Calculated properties

Crystal; Space group; System; Functional; Result; experiment
SnGeTe2; Pm; Na on Sn's site; the study of a defect (r2SCAN+rVV10, against HSE06's band edges); "defect's formation energy in mid-gap, under the growth that favours it -0.48 eV; defect's formation energy in mid-gap on its cheapest site, under the growth that favours it -0.48 eV"; -
MgAg7Zn4; #2; -; r²SCAN; formation energy -0.06 eV/atom; -
SC16 GaAs; #205; -; r2SCAN+rVV10; "shear modulus 53 GPa; Young's modulus 127 GPa"; GaAs (F-43m): shear modulus 46.6 GPa, Young's modulus 117 GPa
Ca2Pd3Ge; R-3m; (10-11) surface; r²SCAN; work function 2.80 eV; -